Calculated properties

compound	symmetry	theory	elastic stiffness c44 [GPa]	ν_VRH	longitudinal acoustic velocity (polycrystalline average) [km s⁻¹]	polycrystalline transverse sound velocity [km s⁻¹]	elastic-constant Debye temperature TD [K]	experiment
Al6N5As	P31m	SevenNet-0+D3(BJ) (machine-learned potential)	59.25	0.324	8.500	4.335	632.5	-
Cd6SSe2Te3	P3m1	PET-OMAD-S (machine-learned potential)	12.22	0.360	3.366	1.576	169.0	-
ScInN2	I41/amd	PET-OMAD-S (machine-learned potential)	130.9	0.247	7.032	4.074	589.6	-
Co2IrAl3	P4/mmm	MACE-MPA-0 (machine-learned potential)	131.0	0.268	6.441	3.627	520.1	-
ZrIrSb	F-43m	r²SCAN	79.71	0.296	5.010	2.697	324.2	longitudinal speed of sound = 4.479 km/s (polycrystal, 97% dense, 295 K, ultrasonic measurement), transverse speed of sound = 2.486 km/s (polycrystal, 97% dense, 295 K, ultrasonic measurement), Debye temperature = 297 K (polycrystal, 97% dense, from elastic constants, from ultrasonic sound speeds)
Cd3MgS2Te2	R3m	PET-OMAD-S (machine-learned potential)	10.81	0.364	3.638	1.681	183.9	-
ZrVRu2	P4/mmm	MACE-MPA-0 (machine-learned potential)	69.77	0.338	5.670	2.804	374.7	-
CaScSeS	R3m	PET-MAD-S 1.6 (machine-learned potential)	59.96	0.242	5.919	3.451	410.5	-